First-principles data

Ti2W2AlC3 in P63/mmc, pH: 0
functional: a Pourbaix diagram (r2SCAN, with tabulated energies of ions and oxides)
driving force to decompose in water at pH 0 and 0 V: 1.58 eV per atom
share of its atoms other than O and H that dissolve or leave as gas at pH 0 and 0 V: 75 %
volume of the solids with oxygen that it turns into at pH 0 and 0 V, over its own: 1.1